When GaBP2 (P3m1) (+2.4% biaxial strain in the (0001) plane) is calculated with DFT (PBEsol) (remark: doubtful), the mean electron effective mass is 0.33 m_e.
We ran DFT (PBE) on cubic perovskite caesium calcium fluoride (Pm-3m, no. 221) and found that its mean electron effective mass is 0.46 m_e.
When Al3PAsSb (Imm2, no. 44) is calculated with PBEsol+D3(BJ) (remark: doubtful), the mean electron effective mass is 0.33 m_e.
We ran DFT-LDA on YAlN2 (P3m1, no. 156) ((0001) biaxial strain, ε = -2%) and found that its mean electron effective mass is 0.28 m_e.
When wurtzite boron monophosphide is calculated with PBE+rVV10L, the mean electron effective mass is 0.35 m_e. Experiment gives BP (zincblende, F-43m) an electron mass of 0.67 m_e (300 K).
When zinc-blende aluminium arsenide (+1% [001] uniaxial strain) is calculated with DFT (r2SCAN), the mean electron effective mass is 0.32 m_e. Experimentally, unstrained AlAs (F-43m) has an electron mass of 0.71 m_e (low temperature).
When diamond (carbon) ((001) biaxial strain, ε = +0.8%) is calculated with WC, the mean electron effective mass is 0.39 m_e. In the lab, unstrained C (diamond, Fd-3m) shows an electron mass of 0.386 m_e (single crystal, conductivity, time-resolved cyclotron resonance).
When ordered SrTe0.25S0.75 (Pm-3m, no. 221) is calculated with SCAN, the mean electron effective mass is 0.39 m_e.
When rock-salt calcium monosulfide (Fm-3m, no. 225) (at 4 GPa) is calculated with DFT-LDA, the mean electron effective mass is 0.35 m_e.
When rock-salt strontium monosulfide (Fm-3m, no. 225) ((001) biaxial strain, ε = +2.4%) is calculated with DFT (PBEsol) (remark: doubtful), the mean electron effective mass is 0.42 m_e.
We ran GLLB-SC on GeC (R-3m) (+1.2% uniaxial strain along [0001]) and found that its mean electron effective mass is 0.30 m_e.
We ran WC on ordered Sc0.5Al0.5N (P4/mmm, no. 123) (+3.6% strain along [110], no Poisson relaxation) and found that its mean electron effective mass is 0.24 m_e.
We ran DFT-LDA on half-Heusler TiNiGe (F-43m) and found that its mean electron effective mass is 0.87 m_e.
When rutile germanium(IV) oxide (P4_2/mnm, no. 136) (at 1.5 GPa) is calculated with r²SCAN+D3(BJ), the mean electron effective mass is 0.26 m_e.
We ran DFT (PBE) on MgZnSSe (Pmm2) (+0.8% biaxial strain in the (010) plane) and found that its mean electron effective mass is 0.18 m_e.
When calcite-type aluminium orthoborate is calculated with DFT-LDA, the mean electron effective mass is 0.96 m_e.
We ran DFT-LDA on ScGa2AlN4 (Cmmm) (remark: doubtful: the gap is so narrow that the bands may be inverted) and found that its mean electron effective mass is 0.20 m_e.
We ran WC on rock-salt SrTe (Fm-3m) (+0.8% biaxial strain in the (001) plane) (remark: doubtful) and found that its mean electron effective mass is 0.34 m_e.
We ran revPBE on O3-NaRhO2 (R-3m) (-3% biaxial strain in the (0001) plane) and found that its mean electron effective mass is 0.83 m_e.
When wurtzite zinc monosulfide is calculated with SCAN, the mean electron effective mass is 0.20 m_e. Experimentally, it has an electron mass of 0.28 m_e (experimental value quoted from Madelung's 1992 compilation).
When TiSiO4 (titanium orthosilicate) (I-4, no. 82) (same cell size and shape as GeSiO4) is calculated with LDA+U (remark: doubtful), the mean electron effective mass is 3.66 m_e.
We ran DFT (PBEsol) on RbK3F4 (Pm-3m) and found that its mean electron effective mass is 0.52 m_e.
When K2Te (Fm-3m) (+2% uniaxial strain along [001], other dimensions held) is calculated with DFT (r2SCAN), the mean electron effective mass is 0.32 m_e.
When TiSi3C4 (P-4m2, no. 115) ((001) biaxial strain, ε = +1%) is calculated with GFN1-xTB (tight binding) (remark: doubtful), the mean electron effective mass is 4.97 m_e.